Computed values

InAlB2N4 (space group P3m1) | DFT-PBEsol (remark: doubtful) | static dielectric constant ε_0: 14.3
WZ GaAs | DFT (LDA) | computed bandgap energy: 0.42 eV [measured: GaAs (F-43m): band gap = 1.43 eV (bulk)]
PbCdSe2 (space group P3m1, trigonal), at 2 GPa | HSE06@PBE | computed bandgap energy: 1.33 eV
PbSi5Ge6 (space group P3m1, trigonal) | PET-MAD-S 1.6 (machine-learned potential) | formation energy from the elements: 0.10 eV per atom
TiReS2Se2 (space group P-6m2, hexagonal) | LAK | DOS near E_F (about ±0.2 eV): 0.440 states/eV per atom | spin polarisation of the electronic states near the Fermi level: 96.58 % | largest atomic spin magnetic moment: 0.888 μB
Pt2Pd2GeSi3 (space group Pm, monoclinic) | DFT-PBEsol | mean Pd-site bond distance (CN = 10): 2.682 Å
SnZnO2 (space group P4mm), at 3 GPa | DFT (LDA) | harmonic average of the effective mass of holes over crystal directions: 0.587 m_0
TaNbMo4P6 (space group Cm, monoclinic), -4.5% biaxial strain in the (100) plane, other dimensions held | DFT-PBE | computed bandgap energy: 0.00 eV
rutile-type SiO2, +6.75% shear strain between [001] and [110] | non-SCC DFTB (tight binding) | strain energy: 30.05 meV/atom | σ_shear: 19.10 GPa
RbLi4La (space group P6/mmm, hexagonal), -3% uniaxial strain along [0001] | DFT (LDA) | V/N: 32.4 Å3/atom
rock-salt AgCl (space group Fm-3m), +1.12% shear strain between [110] and [001] | DFT-r2SCAN | computed bandgap energy: 1.41 eV [measured: unstrained AgCl (Fm-3m): band gap = 3.0 eV]
Al3As2Sb (space group P3m1), +1% biaxial strain in the (10-10) plane | DFT-HSE06 | computed direct band gap: 1.361 eV